DFT results

PBE+D3 run on barium magnesium tetrafluoride (BaMgF4) (Cmc21) finished: lattice constant a = 4.129 Å, lattice constant b = 14.689 Å, lattice constant c = 5.866 Å [measured: a = 4.127, b = 14.514, c = 5.82 Å (250 K, diffraction, on the paper's own axes)]
BEEF-vdW run on Pd-Mn-Sn compound Pd2MnSn (Fm-3m) finished: lattice constant a = 6.485 Å [measured: a = 6.383 Å (L2_1)]
rVV10 run on α-MnAs (P63/mmc) finished: lattice constant a = 3.701 Å, lattice constant c = 5.523 Å [measured: a = 3.71, c = 5.69 Å (NiAs type)]
r2SCANh run on zircon-type ytterbium vanadate finished: lattice constant a = 7.025 Å, lattice constant c = 6.220 Å [measured: a = 7.034, c = 6.243 Å (tetragonal)]
r2SCAN+D3 run on Pb7Bi4Se13 (C2/m) finished: lattice constant a = 14.076 Å, lattice constant b = 4.228 Å, lattice constant c = 23.662 Å, cell angle β = 96.78 degrees [measured: a = 13.991, b = 4.262, c = 23.432 Å (300 K, on the paper's own axes)]
vdW-DF2 run on Al2Mn3Si3O12 garnet finished: lattice constant a = 11.868 Å [measured: a = 11.57 Å (cubic)]
DFT-PBE run on lead tantalum selenide PbTaSe2 (P-6m2) finished: lattice constant a = 3.481 Å, lattice constant c = 9.504 Å [measured: a = 3.45, c = 9.35 Å (alpha phase, hexagonal, X-ray diffraction)]
rev-vdW-DF2 run on Heusler SnNbNi2 finished: lattice constant a = 6.163 Å [measured: a = 6.179 Å (experimental value quoted from Wernick 1983)]
r2SCAN+D4 run on Ca4LaO(BO3)3 (Cm) finished: lattice constant a = 8.125 Å, lattice constant b = 16.003 Å, lattice constant c = 3.620 Å, cell angle β = 101.40 degrees [measured: a = 8.168, b = 16.081, c = 3.63 Å (X-ray diffraction, on the paper's own axes)]
PBE0 run on Cs2Cd3Te4 (Ibam) finished: lattice constant a = 6.851 Å, lattice constant b = 13.295 Å, lattice constant c = 15.717 Å [measured: a = 6.667, b = 13.01, c = 15.39 Å (diffraction, on the paper's own axes)]
DFT-HSE06 run on orthorhombic bismuth sulphide finished: lattice constant a = 11.835 Å, lattice constant b = 3.983 Å, lattice constant c = 11.168 Å [measured: a = 11.354, b = 3.991, c = 11.188 Å (diffraction, on the paper's own axes)]
DFT-PBEsol run on C15 CaAl2 (Fd-3m) finished: lattice constant a = 7.933 Å [measured: a = 8.02 Å (C15 Laves)]